{"compound": "GeSiS4", "space_group": "#82", "method": "HSE06", "calculated least direct gap [eV]": 3.80, "calculated band gap with spin-orbit coupling [eV]": 3.58}
{"compound": "Li7Sr2CuN4", "space_group": "Imm2", "method": "HSE06", "calculated least direct gap [eV]": 1.56, "calculated band gap with spin-orbit coupling [eV]": 1.39}
{"compound": "C11H17NO4", "space_group": "Cc", "method": "HSE06", "calculated least direct gap [eV]": 6.29, "calculated band gap with spin-orbit coupling [eV]": 6.29}
{"compound": "LiCo2O4", "space_group": "#10", "method": "HSE06", "calculated least direct gap [eV]": 2.47}
{"compound": "niocalite (Ca7NbSi4O17F)", "method": "HSE06", "calculated least direct gap [eV]": 5.59, "calculated band gap with spin-orbit coupling [eV]": 5.57}
{"compound": "Ca3Ce2HfN6", "space_group": "C2/m", "method": "HSE06", "calculated least direct gap [eV]": 2.24, "calculated band gap with spin-orbit coupling [eV]": 2.21, "calculated least direct gap with spin-orbit coupling [eV]": 2.21}
{"compound": "Ge3F8", "space_group": "#14", "method": "HSE06", "calculated least direct gap [eV]": 5.89, "calculated band gap with spin-orbit coupling [eV]": 5.87}
{"compound": "FrPtAtO6", "space_group": "#149", "method": "HSE06", "calculated least direct gap [eV]": 2.27, "calculated band gap with spin-orbit coupling [eV]": 1.90, "calculated least direct gap with spin-orbit coupling [eV]": 1.98}
{"compound": "Zn2GeTe4", "space_group": "#121", "method": "HSE06", "calculated least direct gap [eV]": 1.62, "calculated band gap with spin-orbit coupling [eV]": 0.86, "calculated least direct gap with spin-orbit coupling [eV]": 1.32}
{"compound": "Rb2PbBr3Cl", "space_group": "Immm", "method": "HSE06", "calculated least direct gap [eV]": 2.87, "calculated band gap with spin-orbit coupling [eV]": 2.04, "calculated least direct gap with spin-orbit coupling [eV]": 2.04}
{"compound": "Cs2RaAm2O7", "space_group": "#139", "method": "HSE06", "calculated least direct gap [eV]": 2.77}
{"compound": "SrAg2GeS4", "space_group": "Pmn21", "method": "HSE06", "calculated least direct gap [eV]": 2.72, "calculated band gap with spin-orbit coupling [eV]": 2.33, "measured": "SrAg2GeS4 (tetragonal Ag2BaGeS4 type, I-42m): band gap 1.73 eV (powder, diffuse reflectance)"}